DFT results

Q: What does DFT (PBEsol) give for ordered PbSe0.75Te0.25 (space group P4/mmm)?
A: The mean atomic volume is 29.7 A^3/atom.

Q: What does vdW-DF2 give for Ir5Ta (space group Cmmm)?
A: The mean atomic volume is 16.2 A^3/atom.

Task: estimate the DFT (r2SCAN) result for Ga2CaP2O7 (space group R32).
Answer: mean atomic volume 14.8 A^3/atom

Q: What does DFT (r2SCAN) give for K2SCl6 (space group Fm-3m)?
A: The mean atomic volume is 25.5 A^3/atom.

Task: estimate the DFT (r2SCAN) result for PbPd5Sb (space group P4/mmm).
Answer: mean atomic volume 17.9 A^3/atom

Q: What does DFT (r2SCAN) give for VNbCdO6 (space group Amm2)?
A: The mean atomic volume is 18.7 A^3/atom.

Q: What does DFT (r2SCAN) give for HgZn3Ge2Te8 (space group C2)?
A: The mean atomic volume is 31.2 A^3/atom.

Task: estimate the SevenNet-0 (machine-learned potential) result for WZrMn2O8 (space group Cmmm) (remark: not the ground state).
Answer: mean atomic volume 12.1 A^3/atom

Q: What does DFT (LDA) give for CdKRbCsF5 (space group Imm2)?
A: The mean atomic volume is 18.2 A^3/atom.

Q: What does SevenNet-0+D3(BJ) (machine-learned potential) give for CsBr2 (space group I4/mmm)?
A: The mean atomic volume is 43.8 A^3/atom.

In the lab, HfO2 (P21/c) shows a volume of 11.53 Å³/atom (diffraction).
Q: What does DFT (r2SCAN) give for rutile HfO2?
A: The mean atomic volume is 12.4 A^3/atom.

Experiment gives CuSrSF (P4/nmm) a volume of 16.94 Å³/atom (diffraction).
Task: estimate the r2SCAN+D4 result for CuSrSF (space group P4/nmm).
Answer: mean atomic volume 16.6 A^3/atom

Q: What does r2SCAN+SOC give for SrRh3Zn2 (space group P6/mmm)?
A: The mean atomic volume is 17.4 A^3/atom.

Q: What does DFT (PBEsol) give for VCaGe3 (space group P6_3/mmc)?
A: The mean atomic volume is 18.2 A^3/atom.

Q: What does r2SCAN+rVV10 give for ZnCaGe (space group P6_3/mmc)?
A: The mean atomic volume is 21.3 A^3/atom.

Q: What does MACE-MPA-0 (machine-learned potential) give for Ta4NbW3Ir2 (space group Amm2)?
A: The mean atomic volume is 16.7 A^3/atom.

Task: estimate the DFT (PBEsol) result for Mo2TaCN2 (space group P-6m2).
Answer: mean atomic volume 10.2 A^3/atom

Q: What does DFT (r2SCAN) give for GaAlP2Te4Se4 (space group P1)?
A: The mean atomic volume is 30.6 A^3/atom.

Task: estimate the SevenNet-l3i5+D3(BJ) (machine-learned potential) result for ZrNa2TeO6 (space group R-3).
Answer: mean atomic volume 12.2 A^3/atom

Task: estimate the DFT (r2SCAN) result for Hg4CdSeSTe3 (space group Pm).
Answer: mean atomic volume 32.3 A^3/atom

Q: What does DFT (r2SCAN) give for Cu3Zr4 (space group I4/mmm)?
A: The mean atomic volume is 18.2 A^3/atom.

Q: What does DFT (r2SCAN) give for Rh2BaSb (space group R-3m)?
A: The mean atomic volume is 24.7 A^3/atom.

Q: What does SevenNet-0 (machine-learned potential) give for GaAl3Cd4As4S4 (space group R3m)?
A: The mean atomic volume is 24.5 A^3/atom.

Task: estimate the DFT (PBEsol) result for SrLi4As2 (space group R-3m).
Answer: mean atomic volume 18.7 A^3/atom